DFT results

PBEsol predicts that trigonal La2YLuO6 (P3m1) has a V/N of 14 A^3/atom.

EAM (force field) gives orthorhombic Ti3Cu2Al (Pmmn) (remark: doubtful: it relaxed to a cell whose proportions differ from the given one's by over 8%) a V/N of 16 A^3/atom.

r2SCAN gives monoclinic ordered PbGe0.25Sn0.75 (P2) (+1% [001] uniaxial strain) a V/N of 37 A^3/atom.

EAM (force field) gives L10 PdAu (P4/mmm) a V/N of 16 A^3/atom.

PBE gives monoclinic Y2Al3BN6 (Cm) a V/N of 12 A^3/atom.

AM05 gives B2 TiZn (Pm-3m) a V/N of 15 A^3/atom.

PBEsol predicts that monoclinic HfWTi2Si4 (Pm) (+2% [010] uniaxial strain) has a V/N of 15 A^3/atom.

PBEsol predicts that tetragonal Sn2Mo3Ge5 (I-4m2) has a V/N of 23 A^3/atom.

SevenNet-l3i5 (machine-learned potential) predicts that NaCl-type BaS (+0.5% equibiaxial strain in (001)) has a V/N of 34 A^3/atom. In experiments on unstrained BaS (Fm-3m), the volume is 32.58 Å³/atom (diffraction).

PET-OMat-S (machine-learned potential) predicts that CuAu-ordered Ga0.5Al0.5N (-1% [001] uniaxial strain) has a V/N of 11 A^3/atom.

GFN1-xTB (tight binding) gives trigonal GeSi5 (P3m1) a V/N of 22 A^3/atom.

PBEsol predicts that monoclinic ordered In0.5Al0.5P0.5As0.5 (Pm) (+1.5% [010] uniaxial strain) has a V/N of 24 A^3/atom.

PET-OMAD-S (machine-learned potential) gives tetragonal La2Pt3Pd3 (P-4m2) (+2% equibiaxial strain in (100)) (remark: doubtful) a V/N of 19 A^3/atom.

PBEsol predicts that orthorhombic ordered GeS0.125Te0.875 (Pmmm) has a V/N of 25 A^3/atom.

MACE-MPA-0 (machine-learned potential) predicts that orthorhombic TiHf2VSi4 (Pmmm) has a V/N of 16 A^3/atom.

PBEsol predicts that TaNb2N3 (P-6m2) has a V/N of 11 A^3/atom.